Computed values

According to HSE06@PBE, a 2D slab of GeS (germanium(II) sulfide) has a calculated band gap of 1.87 eV.

At the MACE-MPA-0 (machine-learned potential) level, YInAlN₃ (No. 44) shows a lowest zone-centre optic mode frequency (negative when imaginary) of -283.5 cm-1.

At the PBE level, PtCo₂NiSi₄ (No. 6) shows a crystallographic density Dx of 7.857 g/cm3, a mean nearest-neighbour (NN) spacing of 2.302 Å, a unit cell dimension a of 5.213 Å, a lattice constant b of 3.360 Å, a unit-cell edge length c of 5.840 Å and a lattice parameter β (conventional cell) of 90.57 °.

Experimentally, ZrSSe (P-3m1) has a band gap of 1.46 eV (single crystal, n-type, approximate). According to GFN1-xTB (tight binding), ZrSSe (R3m) (remark: doubtful: it relaxed to a cell whose proportions differ from the given one's by over 8%) has a calculated band gap of 0.10 eV.

According to PBE+U, MnFeNi₄O₈ (No. 216) has a magnetic moment per atom of 1.07 μ_B/atom.

According to PBEsol, YAl₃O₆ (No. 146) (same cell size and shape as ScAl₃O₆) has a calculated band gap of 5.30 eV.

At the PBE level, MgMnSSe (Pmm2) (remark: not the ground state) shows a ΔHf of -0.91 eV atom⁻¹.

According to HSE06@PBE, artroeite (H₂PbAlO₂F₃) (biaxial ε∥ = -2.4%, (001) plane) has a calculated minimum direct band gap of 5.929 eV.

According to EAM (force field), D022 tantalum trialuminide (No. 139) (remark: without LO-TO splitting) has a top zone-centre optical mode of 277 cm-1.

At the GFN1-xTB (tight binding) level, TaNb3S8 (P2/m) (+1.5% biaxial strain in the (001) plane) (remark: doubtful: this method may have relaxed the cell to another structure than the given one) shows an average DOS within approximately ±0.4 eV of the Fermi level of 1.187 states/eV per atom, an E(ε) − E(0) of 3.832 meV per atom and an average of the two in-plane principal stresses (tension taken as positive) of 2.253 GPa.

At the PBE0@PBE level, NaLaHf₂Se₆ (No. 38) shows a calculated minimum direct band gap of 2.384 eV.

According to rev-vdW-DF2, CsRbBiTlCl6 (F-43m) has a ΔHf of -1.56 eV atom⁻¹.

According to r2SCAN, GdScFe₄ (No. 216) (remark: not the ground state) has a calculated band gap of 0.00 eV.

At the r2SCAN+SOC level, Ba2HfPbO6 (P4/mmm) (+2.4% uniaxial strain along [001]) (remark: doubtful) shows a hole eff. mass (directional harmonic avg.) of 0.554 m_e.

When BaMnF4 (Cmc21) is measured, the ordered moment is 4.8 μB (for Mn, neutron diffraction). According to PBEsol, BaMnF₄ (barium manganese tetrafluoride) (No. 36) (moments aligned ferromagnetically) has a maximum atom-resolved spin moment of 4.460 μ_B.

At the MACE-MPA-0+D3(BJ) (machine-learned potential) level, 1T-stannic selenide (biaxial ε∥ = -1%, (0001) plane) shows an E(ε) − E(0) of 1.936 meV per atom and an average of the two in-plane principal stresses (tension taken as positive) of -1.228 GPa.

Experimentally, Rb2S (Fm-3m) has a volume of 37.31 Å³/atom (diffraction). According to PET-MAD-S 1.6 (machine-learned potential), antifluorite Rb2S (Fm-3m) has a mean atomic volume of 38.9 Å³ per atom.

According to PET-OMAD-S (machine-learned potential), Cd₄BeZnSe₂Te₄ (No. 156) has a bulk elastic modulus of 46 GPa.

According to PBE, Ga₂AlNAs₂ (No. 156) (biaxial ε∥ = +1.5%, (0001) plane) has a mean atomic volume of 19.9 Å³ per atom.

Experimentally, Al0.5In0.5N (alloy, wurtzite, P63mc) has an optical gap of 2.56 eV (film, sputtered on sapphire, degenerate n-type 10^20-10^21 cm-3, Burstein-Moss shifted). At the SCAN level, ordered Al₀.₅In₀.₅N (No. 6) (Pm configuration, 44% heteroatomic pairs) shows a calculated minimum direct band gap of 2.308 eV.

According to LDA, Li2AuAgSn2 (P-6m2) (+1% biaxial strain in the (0001) plane) has a relative change in the (0001) interplanar spacing of -0.555 %.

Experimentally, TiO2 (P42/mnm) has a smallest direct gap of 3.2 eV (rutile). According to PBEsol, rutile (titanium(IV) oxide) has a calculated minimum direct band gap of 1.795 eV.

At the PBE level, ordered Hf₀.₆Zr₀.₄C (No. 12) (ε_[001] = -1.6%, uniaxial) shows a first-shell C bond distance (max.) of 2.343 Å and an average strain perpendicular to the loading direction of 0.359 %.

According to PBE, ScY2Al2N5 (C2/m) has a mean distance d_avg of the 6 nearest atoms from the Y site of 2.400 Å.